DFT results

HSE06 predicts that a neutral P-on-Mo antisite (PMo) in MoPO₅ [P4/n] (28-atom supercell) has a theoretical occupied-unoccupied gap of 2.579 eV, a net μ_spin per cell of 3 μB and a largest local spin magnetic moment μ_spin of 0.924 μB. LDA gives a neutral Mo-on-S antisite (MoS) (site 2 of 2) in rhombohedral MoS₂ (biaxial ε∥ = -1% on (0001), 36 atoms/cell) a theoretical occupied-unoccupied gap of 0.063 eV. LDA gives a Be substitutional on Al (BeAl) (site 2 of 2) in Ga₄Al₂SbAs₅ [P3m1] (12.5% Be substitution) a theoretical occupied-unoccupied gap of 0.000 eV. PBE+D3(BJ) gives a neutral Se-on-Bi antisite (SeBi) (site 2 of 2) in Bi₂Sb₂SeTe₅ [Cm] (30-atom supercell) a theoretical occupied-unoccupied gap of 0.000 eV. LDA gives Sb substituting for Se in Se [P3121] (1 in 27) a theoretical occupied-unoccupied gap of 0.000 eV. LDA predicts that a neutral vacant Si site (VSi) (site 7 of 8) in ordered Si₀.₅Ge₀.₅ [P2₁] (32-atom supercell) has a theoretical occupied-unoccupied gap of 0.000 eV. HSE06@PBE gives a P substitutional on S (PS) in defect chalcopyrite CdGa₂S₄ [I4̄] (1 out of 20) a theoretical occupied-unoccupied gap of 1.683 eV, a net μ_spin per cell of 1 μB and a largest local spin magnetic moment μ_spin of 0.282 μB. HSEsol predicts that a neutral vacant Sn site (VSn) in SnSi₅ [P3m1] (24-atom supercell) (remark: doubtful: the moment doesn't fit the electron count, so bands are partly filled on this k-mesh) has a theoretical occupied-unoccupied gap of 0.000 eV, a net μ_spin per cell of 1.5 μB and a largest local spin magnetic moment μ_spin of 0.170 μB. GGA-PBEsol gives a N substitutional on O (NO) in ordered Hf₀.₅Zr₀.₅O₂ [I4₁/a] (6.25% N substitution) a theoretical occupied-unoccupied gap of 1.033 eV. GGA-PBEsol gives a neutral Mo-on-Si antisite (MoSi) (next to 3 Mo, 5 Si and 2 W) in W₂MoSi₆ [C222] (36-atom supercell) a theoretical occupied-unoccupied gap of 0.000 eV. WC gives ordered W₀.₅Mo₀.₅O₃ [P4mm] a theoretical occupied-unoccupied gap of 0.029 eV. GGA-PBE predicts that a vanadium substitutional on Zr (site 2 of 4) in Zr₄PtPd₃Si₄ [Pm] (1 out of 8) (remark: doubtful: the moment doesn't fit the electron count, so bands are partly filled on this k-mesh) has a theoretical occupied-unoccupied gap of 0.000 eV. r2SCAN+D3(BJ)-ATM gives a neutral vacant Al site (VAl) (site 3 of 3) in Ga₃Al₃AsSb₅ [P1] (24-atom supercell) a theoretical occupied-unoccupied gap of 0.000 eV. HSE06@PBE predicts that a neutral vacant F site (VF) (site 4 of 4) in CsAs₄F₁₃ [I4̄] (36-atom supercell) has a theoretical occupied-unoccupied gap of 2.676 eV, a net μ_spin per cell of 1 μB and a largest local spin magnetic moment μ_spin of 0.337 μB. GGA-PBE predicts that a Hf substitutional on In (HfIn) in InGaPSb [Pmm2] (12.5% Hf substitution) has a theoretical occupied-unoccupied gap of 0.000 eV. WC predicts that a neutral vacancy (VSi) in diamond cubic Si (32-atom supercell) (remark: doubtful: the moment doesn't fit the electron count, so bands are partly filled on this k-mesh) has a theoretical occupied-unoccupied gap of 0.000 eV. GGA-PBEsol gives Y₆ScAlN₈ [C2/m] a theoretical occupied-unoccupied gap of 0.115 eV. HSE06 gives an In substitutional on Sn (InSn) in SnSi₅Ge₆ [P3m1] (1 out of 4) a theoretical occupied-unoccupied gap of 0.000 eV. GGA-PBE predicts that a neutral B self-interstitial (Bᵢ) in GaBSb₂ [P4̄m2] (64-atom supercell) (remark: doubtful: the moment doesn't fit the electron count, so bands are partly filled on this k-mesh) has a theoretical occupied-unoccupied gap of 0.000 eV. GGA-PBE gives a neutral vacant Al site (VAl) (4-fold site) in Al₂NP [R3m] ((0001) biaxial strain ε = -1.5% (indexed on the ordered crystal's axes), 28 atoms per cell) a theoretical occupied-unoccupied gap of 0.000 eV. revPBE predicts that a Cu substitutional on Mn (CuMn) (site 1 of 2) in Mn₃O₄ [I4₁/amd] (1 out of 12) (remark: not the ground state) has a theoretical occupied-unoccupied gap of 0.000 eV. r²SCAN gives a Ge substitutional on Ga (GeGa) (3-fold site) in FeGa₃ [P4₂/mnm] (8.33% Ge substitution) a theoretical occupied-unoccupied gap of 0.000 eV. GGA-PBEsol gives a neutral vacant P site (VP) (site 1 of 2) in ordered NbAs₀.₅P₀.₅ [Cc] (32-atom supercell) a theoretical occupied-unoccupied gap of 0.000 eV. GGA-PBEsol gives a Te substitutional on S (TeS) (4-fold site) in CuCrS₂ [R3m] (1 out of 14) a theoretical occupied-unoccupied gap of 0.112 eV and a theoretical maximum bandgap in the neighbourhood of the Fermi energy of 0.206 eV. As measured, CuCrS2 (R3m) has a band gap of 0.83 eV (nanostructure, UV-vis-NIR absorption). HSEsol predicts that a neutral vacant Sn site (VSn) (site 2 of 2) in Sn₂Ge₃SiN₈ [Pm] (28-atom supercell) has a theoretical occupied-unoccupied gap of 0.904 eV and a largest local spin magnetic moment μ_spin of 0.619 μB. GGA-PBE predicts that a neutral vacant Li site (VLi) in LiGaSe₂ [R3m] (28-atom supercell) has a theoretical occupied-unoccupied gap of 0.000 eV. GGA-PBEsol predicts that Sn₄Ge₃Si₅ [Cm] (remark: doubtful) has a theoretical occupied-unoccupied gap of 0.074 eV. GGA-PBEsol predicts that a neutral Pb-on-Te antisite (PbTe) in ordered PbSe₀.₆Te₀.₄ [C2/m] (30-atom supercell) (remark: doubtful: the moment doesn't fit the electron count, so bands are partly filled on this k-mesh) has a theoretical occupied-unoccupied gap of 0.000 eV. LDA gives GaAl5P3Sb3 [P1] a theoretical occupied-unoccupied gap of 0.021 eV. PBE+D3(BJ) predicts that a Ti substitutional on In (TiIn) in InTaS₂Se₂ [Pm] (1 out of 4) has a theoretical occupied-unoccupied gap of 0.000 eV. GGA-PBEsol gives a Sb substitutional on Se (SbSe) in ZrSSe [P3m1] (1 out of 9) a theoretical occupied-unoccupied gap of 0.000 eV. LDA predicts that a P substitutional on S (PS) (next to 3 Cd and 1 Hg) in ordered Cd₀.₅Hg₀.₅S [R3m] (1 out of 14) has a theoretical occupied-unoccupied gap of 0.000 eV.